Calculated properties

compound	symmetry	case	theory	result	expt.
MnMg₃O₄	I4/mmm	neutral O-site vacancy (V(O)), O-rich	r2SCAN+U	formation energy 6.58 eV	-
CdMgTe₂	P-4m2	neutral Te-site vacancy (V(Te))	r2SCAN+rVV10	net magnetic moment of the vacancy supercell relative to the pristine supercell 0.00 μB	-
BeLiBO₃	P-1	-	r2SCAN+rVV10	V/N 8.3 Å³ per atom	volume 8.54 Å³/atom (293 K, diffraction)
rock-salt YS	Fm-3m	no spin	r2SCAN+rVV10	formation energy per atom -2.31 eV/atom	-